monoclinic Nb$_{2}$Ti$_{3}$C$_{4}$ (C2/m) was studied in PBEsol, where its near-Fermi-level density of states (DOS, window half-width ≈ 0.2 eV) equals 0.351 states/eV per atom. Within MACE-MPA-0 (machine-learned potential), ZrAu3 (Pmmn) (-1.5% biaxial strain in the (010) plane) is found to have an energy difference ΔE with respect to the unstrained lattice of 4.016 meV per atom and a mean in-plane normal stress in the tension-positive convention of -2.191 GPa. monoclinic Ni$_{2}$PtPdTi$_{4}$Si$_{4}$ (Pm) was studied in AM05, where its directional harmonic mean hole mass ⟨1/m$_{h}$*⟩⁻¹ equals 1.247 mₑ. Within r2SCAN, chalcopyrite silver thiogallate (I$\bar{4}$2d) is found to have an atomic volume of 21.5 Å³/atom. In experiments on it, the volume is 21.30 Å³/atom (diffraction). Within DD-RSH-CAM, trigonal Ga$_{2}$ScLuO$_{6}$ (P$\bar{3}$) is found to have a calculated minimum direct band gap of 5.820 eV. Within Stillinger-Weber (force field), cubic Hg$_{4}$STe$_{3}$ (P$\bar{4}$3m) ((001) biaxial strain, ε = +0.75%) is found to have an atomic volume of 31.5 Å³/atom. Within HSE06, rhombohedral ZrY$_{2}$CaO$_{6}$ (R3) (+4.5% shear, axes [0001] and [11$\bar{2}$0]) is found to have a ⟨d$_{NN}$⟩ of 2.147 angstrom, a shortest Ca–X distance (X in the first shell) of 2.264 angstrom and a largest Ca–ligand distance in the first coordination shell of 2.543 angstrom. Within LDA, SiSe2 (P21/c) is found to have a ΔE$_{f}$ of -0.38 eV/atom. Experimentally, SiSe2 (phase not stated) has a formation enthalpy of -177.6 kJ/mol (single crystal, 298.15 K, fluorine combustion calorimetry). Within DSH, AsCl3 (R-3) (at 4 GPa) is found to have a calculated band gap of 5.30 eV. orthorhombic AgGaO$_{2}$ (silver gallium oxide) (Pna2$_{1}$) (+1% biaxial strain parallel to (100), zero out-of-plane strain) was studied in r2SCAN (remark: doubtful), where its directional harmonic mean hole mass ⟨1/m$_{h}$*⟩⁻¹ equals 4.883 mₑ. tetragonal MnAgSi (P4/nmm) was studied in rVV10, where its atomic volume equals 15.3 Å³/atom. Hf2CSe (P63/mmc) (+2.4% biaxial strain in the (0001) plane) was studied in MGGAC, where its near-Fermi-level density of states (DOS, window half-width ≈ 0.2 eV) equals 0.173 states/eV per atom. Within PBEsol, orthorhombic Li$_{2}$MgSiS$_{4}$ (Ama2) is found to have a calculated band gap of 0.00 eV. Within LAK, hexagonal VHf$_{6}$Sb$_{2}$ (P$\bar{6}$2m) (at 1.5 GPa) is found to have a near-Fermi-level density of states (DOS, window half-width ≈ 0.2 eV) of 0.695 states/eV per atom. trigonal Al$_{4}$SnFe$_{7}$ (P$\bar{3}$m1) (in the unit cell of Fe$_{7}$GaAl$_{4}$) was studied in r2SCAN, where its ⟨d$_{NN}$⟩ equals 2.428 angstrom and its avg. NN distance at the Sn site (14 neighbors) equals 2.752 angstrom. Zr2SnS6 (P-3m1) (-3.6% biaxial strain in the (0001) plane, other dimensions held) was studied in HSE06+D3, where its calculated band gap equals 1.34 eV. monoclinic Te$_{3}$Se$_{4}$ (C2/m) was studied in r2SCAN+D3(BJ), where its shortest Se–X distance (X in the first shell) equals 2.476 angstrom and its largest Se–ligand distance in the first coordination shell equals 2.880 angstrom. Within HSE06, tetragonal ZrBa$_{2}$S$_{2}$Te$_{2}$ (I4/mmm) (+3% [001] uniaxial strain, lateral dimensions fixed) is found to have a ⟨d$_{NN}$⟩ of 2.905 angstrom, a shortest Te–X distance (X in the first shell) of 2.959 angstrom and a largest Te–ligand distance in the first coordination shell of 2.959 angstrom. rhombohedral TmAgS$_{2}$ (R$\bar{3}$m) was studied in PBEsol+SOC, where its near-Fermi-level density of states (DOS, window half-width ≈ 0.2 eV) equals 2.107 states/eV per atom, its maximum site-projected spin moment equals 1.371 μB and its largest magnitude of the atomic orbital moment μ$_{L}$ equals 2.421 μB. Within r2SCAN, tetragonal Al$_{3}$AgNiCo (P4mm) is found to have a ρ$_{calc}$ of 6.471 g/cc and a ⟨d$_{NN}$⟩ of 2.514 angstrom. orthorhombic Sc$_{2}$BiLaO$_{6}$ (Pmn2$_{1}$) (in the unit cell of LaBiIn$_{2}$O$_{6}$) was studied in PBEsol (remark: doubtful), where its conduction-band effective mass equals 1.11 mₑ. trigonal Ni$_{3}$MgLi$_{2}$H$_{9}$ (P$\bar{3}$m1) ((0001) biaxial strain, ε = +3%) was studied in WC, where its calculated band gap equals 0.00 eV. A sheet of WMo2S6 (+4.5% biaxial strain in its plane) was studied in r2SCAN, where its conduction-band effective mass equals 0.32 mₑ. rhombohedral Mg$_{2}$Pb$_{3}$Se$_{5}$ (R$\bar{3}$m) (+2% biaxial strain parallel to (11$\bar{2}$0), zero out-of-plane strain) was studied in HSE06, where its calculated band gap equals 0.80 eV. Within r2SCAN, tetragonal Pd$_{4}$Mo (I4/m) ((001) biaxial strain, ε = +1%) is found to have an ε$_{⊥}$ (normal to the (001) plane) of -1.253 %. Within HSE06+D3(BJ), triclinic C$_{9}$H$_{5}$N (P$\bar{1}$) (at 1.5 GPa) is found to have a calculated minimum direct band gap of 3.778 eV. cubic HfAg$_{2}$TeO$_{6}$ (Fm$\bar{3}$m) was studied in PET-OMat-S+D3(BJ) (machine-learned potential), where its lowest ω$_{opt}$(Γ) (< 0 if imaginary) equals -170.9 cm^-1. Within RPA@PBEsol, Mn2MoN (R-3m) (remark: not the ground state; doubtful: it includes the strain energy of another functional's geometry) is found to have a ΔE$_{f}$ of -0.01 eV/atom. Within PBEsol, tetragonal NiPt$_{6}$Co (P4/mmm) is found to have a net magnetization of 0.50 μB/atom. β-tin monosulfide (Cmcm) ((010) biaxial strain, ε = -1%) was studied in r2SCAN0, where its calculated band gap equals 1.22 eV. As measured, unstrained SnS (alpha-SnS, orthorhombic Pnma) has a band gap of 1.05 eV. tetragonal RuCs$_{2}$Cl$_{5}$Br (I4mm) (uniaxial [100] strain of +1.5%) was studied in MS-PBEl, where its near-Fermi-level density of states (DOS, window half-width ≈ 0.2 eV) equals 0.554 states/eV per atom, its spin polarisation near the Fermi level equals -100 % and its maximum site-projected spin moment equals 1.478 μB. Within r2SCAN, rhombohedral HfLu$_{2}$SrO$_{6}$ (R$\bar{3}$) ((0001) biaxial strain, ε = -2%) is found to have an atomic volume of 14.5 Å³/atom.